When Se5TaV (Pm, #6) ((001) biaxial strain, ε = +2%) is calculated with GLLB-SC, the mean electron effective mass is 1.83 electron masses.

We ran r2SCAN+rVV10 on Cd2S3Zn (Imm2, #44) and found that its mean electron effective mass is 0.16 electron masses.

We ran LDA on Br2Sn (Pnma, #62) (fixed SnCl2 cell) and found that its mean electron effective mass is 0.45 electron masses.

When C2HfSi (P63mc, #186) is calculated with PBE, the mean electron effective mass is 0.52 electron masses.

We ran r2SCAN on O6Pb2SnZr (I4/m, #87) and found that its mean electron effective mass is 0.32 electron masses.

We ran GFN1-xTB (tight binding) on brookite (O2Ti) (+1.6% biaxial (010) strain at constant perpendicular cell length) (remark: doubtful) and found that its mean electron effective mass is 2.94 electron masses. Experimentally, unstrained O2Ti (anatase, I41/amd) has an electron mass of 1 m_e (smallest effective mass, slightly oxygen-deficient).

We ran r2SCAN on Ga2HgS4 (Ama2, #40) and found that its mean electron effective mass is 0.24 electron masses.

We ran r2SCAN on Ba3O9Ti2Zr (P4/mmm, #123) and found that its mean electron effective mass is 0.71 electron masses.

We ran PBEsol on SrHfSi3O9 (P-6c2) and found that its mean electron effective mass is 0.49 electron masses.

We ran LDA on Cl2N2TiZr (Pmm2, #25) (remark: doubtful) and found that its mean electron effective mass is 0.42 electron masses.

We ran r2SCAN on GeO8Zr3 (Amm2, #38) and found that its mean electron effective mass is 0.77 electron masses.

When thortveitite-type As2Mg2O7 (uniaxial strain ε = +2% along [100]) is calculated with PBE, the mean electron effective mass is 0.39 electron masses.

When AuCl6K2Sc (Fm-3m, #225) is calculated with PBEsol, the mean electron effective mass is 0.50 electron masses.

When B2O7PbSc2 (R32, #155) is calculated with PBE (remark: doubtful), the mean electron effective mass is 1.95 electron masses.

We ran PBE on Ge2O7Sc2 (C2/c, #15) (fixed Ga2Ge2O7 cell) and found that its mean electron effective mass is 0.61 electron masses.

We ran PBEsol on a sheet of Bi2S3 and found that its mean electron effective mass is 0.14 electron masses.

When an ultrathin sheet of InSe (+4% uniaxial strain along the shortest lattice vector, other dimensions fixed) is calculated with rSCAN, the mean electron effective mass is 0.33 electron masses.

When GeO4Si (Cmmm, #65) (6 GPa) is calculated with r2SCAN, the mean electron effective mass is 0.38 electron masses.

When AlGaN2 (Pmn21, #31) ((001) biaxial strain, ε = +1.6%) is calculated with LDA, the mean electron effective mass is 0.24 electron masses.

When monoclinic Ba2BiO6Ta is calculated with PBEsol, the mean electron effective mass is 0.45 electron masses.

When CdS5Zn4 (P3m1, #156) ((0001) biaxial strain, ε = +1%) is calculated with PBEsol, the mean electron effective mass is 0.17 electron masses.

When WO3 (P-421m) (+1.2% biaxial strain in the (001) plane) is calculated with r2SCAN (remark: doubtful), the mean electron effective mass is 0.43 electron masses. Experimentally, unstrained WO3 (P21/c) has an electron mass of 0.9 m_e (298 K, approximate value).

We ran PBEsol+U on cubic BaO3Ti (Pm-3m, #221) (uniaxial strain ε = -1% along [001]) and found that its mean electron effective mass is 0.62 electron masses. Experimentally, unstrained BaO3Ti (phase not stated) has an electron mass of 10 m_e (smallest effective mass, slightly oxygen-deficient).

We ran PBE on LiNbS3 (C2/m, #12) and found that its mean electron effective mass is 0.52 electron masses.

When GaInP2 (P3m1, #156) is calculated with PBE, the mean electron effective mass is 0.07 electron masses. Experiment gives GaInP2 (alloy, F-43m) an electron mass of 0.092 m_e (film, optically detected cyclotron resonance).

We ran r2SCAN on Ba3AlPO7 (P63mc) and found that its mean electron effective mass is 0.57 electron masses.

When AlB2GaN4 (Amm2, #38) (uniaxial strain ε = +1% along [001]) is calculated with PW91, the mean electron effective mass is 0.48 electron masses.

We ran PBE on C2SiSn (P3m1, #156) ((0001) biaxial strain, ε = +1.2%) and found that its mean electron effective mass is 0.39 electron masses.

We ran PBE on AlGaIn2N4 (P3m1, #156) ((11-20) biaxial strain, ε = +1%) and found that its mean electron effective mass is 0.08 electron masses.

When HfPtSe4 (P2/m, #10) is calculated with r2SCAN+D3(BJ), the mean electron effective mass is 0.33 electron masses.

We ran PBE on AlO4V (P-421m, #113) and found that its mean electron effective mass is 1.66 electron masses.

We ran PBEsol on O4ScTa (Cmmm, #65) (remark: doubtful) and found that its mean electron effective mass is 0.83 electron masses.